Mg$_2$VTaN$_4$ (space group #10) was studied in HSE, where its calculated band gap equals 0.00 eV.
Ti$_4$GaSiC$_2$ (space group #187) was studied in HISS, where its calculated band gap equals 0.00 eV.
Within GGA-PBEsol, MgV2O5 (space group Cmcm) (at 9 GPa) is found to have a magnetic moment per atom of 0.25 Bohr magnetons per atom.
Within HSE, SnBi$_2$PbO$_6$ (space group #146) is found to have a calculated band gap of 2.99 eV.
Within AM05, Ni$_2$AuCuSn$_4$ (space group #164) is found to have an average DOS within approximately ±0.2 eV of the Fermi level of 0.415 states/eV per atom.
NbCo (space group #62) was studied in MS-PBEl, where its average DOS within approximately ±0.4 eV of the Fermi level equals 1.005 states/eV per atom.
Within rVV10, C10H8Br2Fe (space group P21) (at 2 GPa) is found to have a wavenumber of the lowest-lying optical phonon at the Brillouin zone centre (negative if imaginary) of 40.64 cm^-1.
Within HSE, Y2TaN3O (space group Immm) (at 15 GPa) is found to have a calculated lowest direct bandgap of 1.049 eV.
V4Pd (space group Fmmm) (at 8 GPa) was studied in mBEEF, where its average DOS within approximately ±0.2 eV of the Fermi level equals 1.176 states/eV per atom.
Sc$_3$Cu$_4$ (space group #139) ((001)-plane biaxial strain: -0.8%) was studied in GGA-PBEsol, where its average DOS within approximately ±0.2 eV of the Fermi level equals 0.736 states/eV per atom, its DOS spin polarization near E$_F$ equals 32.35 %, its maximum local spin moment equals 0.188 μ_B, its strain energy per atom equals 0.696 meV/atom and its avg. in-plane stress (+ = tension) equals -0.971 GPa.
AgInSn (space group #216) (in the CuInSn lattice) was studied in GGA-PBEsol, where its B$_0$ equals 125 GPa.
Pb$_5$SSe$_2$Te$_2$ (space group #166) (ordered, space group R-3m, 43% unlike pairs) was studied in GGA-PBEsol, where its E − E(R-3m order, 29% unlike pairs) equals 0.025 meV/atom.
Cd$_6$HgSe$_7$ (space group #160) was studied in HSE, where its calculated lowest direct bandgap equals 1.032 eV.
Nb$_6$PdPt (space group #200) was studied in MACE-MPA-0 (machine-learned potential), where its formation energy equals -0.30 eV per atom.
Co2CuAl3 (space group P4/mmm) (+1.5% biaxial strain in the (100) plane, other dimensions held) was studied in HSE, where its average DOS within approximately ±0.2 eV of the Fermi level equals 0.261 states/eV per atom, its strain energy per atom equals 5.769 meV/atom and its avg. in-plane stress (+ = tension) equals 5.213 GPa.
Within HSE06+D3, TiS$_3$ (space group #11) is found to have a volume per atom of 18.5 Å³/atom. In the lab, it shows a volume of 18.12 Å³/atom (293 K, diffraction).
Within MACE-MPA-0 (machine-learned potential), Ta2Co3Ag2 (space group R3m) is found to have a B$_0$ of 124 GPa.
Within GGA-PBEsol, delafossite LaCuO2 (space group R-3m) (+3% biaxial strain in the (11-20) plane) is found to have an electron band mass of 0.82 m_e.
Ca$_2$MnO$_3$ (space group #71) ([010] axis strained uniaxially by +1.2%) was studied in OFR2, where its maximum local spin moment equals 4.423 μ_B.
Nb$_2$CoIr (space group #31) was studied in r²SCAN, where its volume per atom equals 15.3 Å³/atom.
RbAuS$_2$ (space group #63) was studied in LDA (remark: doubtful: it includes the strain energy of another functional's geometry), where its formation energy equals -0.61 eV per atom.
Cu2GeSe3 (space group Cc) (+2.4% shear strain between [100] and [010]) was studied in r²SCAN, where its ⟨d$_{NN}$⟩ equals 2.385 Å, its min. Ge–1NN distance equals 2.367 Å and its largest Ge–ligand distance in the first coordination shell equals 2.508 Å.
Within GGA-PBEsol, NpI3 (space group P63/m) (remark: not the ground state; without LO-TO splitting) is found to have a highest phonon wavenumber at q = 0 (without LO–TO splitting) of 116 cm^-1.
AgNiF$_4$ (space group #14) (+−+− spin arrangement) was studied in r²SCAN, where its magnetic moment per atom equals 0.00 Bohr magnetons per atom.